DFT results

According to r2SCAN+rVV10, RaSr2I6 (space group P31m) has a mean atomic volume of 42.5 Å³ per atom. According to derived from the RPA on formation and cohesion (on PBEsol's orbitals), NiAl (space group P213) has a negative of the RPA specific enthalpy of formation of 1.268 kJ/g. At the HSE06 level, BaBe3O4 (space group P-62c) shows a computed electronic band gap of 5.88 eV. At the r2SCAN+rVV10 level, CsLaSe2 (space group R-3m) shows a shear modulus G of 20 GPa and a Young's modulus E of 50 GPa. According to r²SCAN, CaNi2Bi2 (space group P4/nmm) has a mean atomic volume of 21.8 Å³ per atom. At the r2SCAN+U level, CrV7O8 (space group C2/m) shows a magnetic moment per atom of 0.00 μ_B/atom. At the r²SCAN level, Gd2CO (space group R-3m) shows a magnetic moment per atom of 3.50 μ_B/atom. According to DD-r2SCANH with spin-orbit coupling, Rb2NaGaAs2 (space group Ibam) has a computed electronic band gap of 1.89 eV. At the GGA-PBE level, ZnP2O6 (space group I4_122) shows a computed Eg^dir of 4.87 eV. At the PBE0 level, BiSbF6 (space group Cm) shows a computed electronic band gap of 6.74 eV. According to r²SCAN, full-Heusler Ru2TiSn has a formation energy per atom of -0.65 eV atom⁻¹. At the r²SCAN level, PaO3 (space group R-3m) shows a crystallographic density Dx of 11.19 g/cm3. At the r²SCAN level, Lu2Mg2Co15 (space group P-3m1) shows a mean atomic volume of 13.2 Å³ per atom. At the PBE linear response, mean field level, Mn2ZnPo4 (space group Fd-3m) (transition: Curie) shows a MFA Curie temperature from linear-response Jij of 446 K. According to r²SCAN, Cs2HgCdF6 (space group Fm-3m) has a high-frequency dielectric constant ε∞ (r2SCAN) of 2.69. At the GGA-PBE level, TaCr2 (space group Fd-3m) shows a mean atomic volume of 13.9 Å³ per atom. Measurements on TaCr2 (P63/mmc) find a volume of 14.11 Å³/atom (diffraction).